First-principles data

Crystal  Space group  Case  Method  Remark  Result  measured
MnZnSnO4  Imma  Pb substituting for Sn, 1 in 4  GGA-PBEsol  -  unit cell dimension a 6.066 Å; b 6.427 Å; cell parameter along the c axis 8.643 Å; average distance from the dopant site to its 6 nearest neighbors 2.412 Å; relative change in volume per atom 0.858 %  -
ordered InAs0.625Sb0.375  Pm, No. 6  Cd-on-In substitution (Cd_{In}) (site 8 of 8), 1 in 16  r2SCAN+rVV10  doubtful: it includes the strain energy of another functional's geometry  substitutional energy 0.7 eV  -
Zr2VCN2  Imm2  (010) surface, 6.7 Å film  MACE-MPA-0 (machine-learned potential)  -  surface energy per unit area 1.6 J/m^2  -
AgBSe2  -  Ga substituting for B in a sheet, 1 in 8  GGA-PBEsol  -  electron affinity χ 4.1 eV  -
rock-salt TiN  -  -  GGA-PBEsol  -  N(E) within ~0.4 eV of E_F 0.401 states/eV per atom; G_H 198.6 GPa; Young's modulus E in the Hill approximation 488.2 GPa; C11 634.8 GPa; C12 133.2 GPa; C44 169.8 GPa  shear modulus = 173 GPa (Brillouin scattering), Young's modulus = 350 GPa, C11 = 625 GPa (cubic), C12 = 171 GPa (cubic), C44 = 163 GPa (cubic)
ZnTe  R-3m, No. 166  nanosheet, 1 layer  HISS  -  theoretical smallest direct gap 2.210 eV; directionally averaged hole effective mass (harmonic mean) 0.243 m_e  bulk ZnTe (F-43m): band gap = 2.39 eV (2 K)
TaSi2  P3_112, No. 151  Ge-on-Ta substitution (Ge_{Ta}), 1 in 9  r²SCAN  -  unit cell dimension a 4.771 Å; cell parameter along the c axis 6.618 Å; average distance from the dopant site to its 10 nearest neighbors 2.730 Å; relative change in volume per atom 1.171 %  -
Cs2PtF4BrCl  I4mm, No. 107  -  PET-MAD-S 1.6+D3(BJ) (machine-learned potential)  -  G_H 10.71 GPa; Young's modulus E in the Hill approximation 27.36 GPa; highest Γ-point phonon frequency of the simulation cell 549.2 cm^-1; polycrystalline Poisson's ratio ν (Hill average) 0.277; aggregate compressional wave velocity V_P 2.555 km s⁻¹; transverse acoustic velocity v_T in polycrystalline form 1.420 km s⁻¹  -